Simulation summary

Task: estimate the HSE06 result for AgRbCl₂ (space group P4/nmm, tetragonal).
Answer: calculated least direct gap 3.97 eV

Task: estimate the HSE06 result for In₂ZnS₄ (space group Pc, monoclinic).
Answer: calculated least direct gap 2.68 eV
Experimentally, In2ZnS4 (hexagonal, P63mc) has a band gap of 2.5 eV (powder, 300 K, UV-Vis diffuse reflectance).

Q: What does HSE06 give for PtPb₂I₆ (space group P2₁/c, monoclinic)?
A: The calculated least direct gap is 2.41 eV.

Task: estimate the HSE06 result for ZnLi₂B₂O₅ (space group C222₁, orthorhombic).
Answer: calculated least direct gap 6.11 eV

Q: What does HSE06 give for CsAuS3 (space group P21/m)?
A: The calculated least direct gap is 2.60 eV.

Task: estimate the r2SCANh result for GaCuGeS₄ (space group I4̄, tetragonal).
Answer: calculated least direct gap 2.80 eV, density 3.88 g/cm³ and energy above competing phases 2 meV/atom
In the lab, GaCuGeS4 (tetragonal) shows a density of 3.83 g/cm³ (directly measured).

Q: What does HSE06 give for Mg₃B₂N₄ (space group Ccce, orthorhombic)?
A: The calculated least direct gap is 4.28 eV.

Task: estimate the HSE06 result for cubic SrGeO₃.
Answer: calculated least direct gap 2.81 eV, density 6.32 g/cm³ and energy above competing phases 123 meV/atom
In experiments on SrGeO3 (Pm-3m), the smallest direct gap is 3.5 eV (cubic perovskite). In experiments on SrGeO3 (triclinic, P-1), the density is 4.47 g/cm³ (direct density measurement).

Q: What does HSE06 give for Ruddlesden-Popper Ba2PbO4 (space group I4/mmm)?
A: The calculated least direct gap is 3.28 eV, the density is 7.37 g/cm³ and the energy above competing phases is -29 meV/atom.
Experimentally, it has a density of 7.34 g/cm³ (tetragonal).

Task: estimate the vdW-DF-cx result for TiZnPb₂O₅ (space group I4mm, tetragonal).
Answer: calculated least direct gap 2.50 eV

Task: estimate the HSE06 result for Cd(OH)2 (space group Cm).
Answer: calculated least direct gap 3.56 eV

Q: What does PBE0 give for CsSbF₆ (space group F4̄3m, cubic)?
A: The calculated least direct gap is 8.96 eV, the density is 2.91 g/cm³ and the energy above competing phases is 31 meV/atom.

Q: What does PBE give for TiCu₂K₂Se₄ (space group Cm, monoclinic)?
A: The calculated least direct gap is 1.78 eV.

Q: What does HSE06 give for fluorite CdF2 (space group Fm-3m)?
A: The calculated least direct gap is 5.80 eV.
Experiment gives it a smallest direct gap of 8.4 eV.

Task: estimate the r2SCAN+U result for MnLi₄F₈ (space group P2, monoclinic).
Answer: calculated least direct gap 3.46 eV

Q: What does r2SCAN+U give for CoSiF₈ (space group C2/m, monoclinic)?
A: The calculated least direct gap is 1.10 eV.

Task: estimate the HSE06 result for ordered BiOI₀.₅Br₀.₅ (space group P4mm, tetragonal).
Answer: calculated least direct gap 2.81 eV

Task: estimate the HSE06 result for NaBO2 (space group P21/c).
Answer: calculated least direct gap 5.93 eV and density 2.08 g/cm³
Experiment gives NaBO2 (hexagonal, R-3c) a density of 2.464 g/cm³.

Task: estimate the r2SCAN+U result for Cr₂LiF₆ (space group P4₂nm, tetragonal).
Answer: calculated least direct gap 0.63 eV

Task: estimate the HSE06 result for TiRaF₆ (space group Fm3̄m, cubic).
Answer: calculated least direct gap 7.31 eV, density 3.43 g/cm³ and energy above competing phases 30 meV/atom

Q: What does HSE06 give for TaLaON₂ (space group I2₁2₁2₁, orthorhombic)?
A: The calculated least direct gap is 2.06 eV.
Experimentally, TaLaON2 (alloy, Imma) has a band gap of 2.0 eV (optical measurement).

Task: estimate the r2SCAN+U result for MnPb₂TeO₆ (space group Fm3̄m, cubic).
Answer: calculated least direct gap 1.64 eV

Task: estimate the HSE06 result for Al₂BaSiO₆ (space group P1, triclinic).
Answer: calculated least direct gap 6.85 eV

Task: estimate the HSE06 result for AuLa₄LiO₈ (space group Cmmm, orthorhombic).
Answer: calculated least direct gap 3.37 eV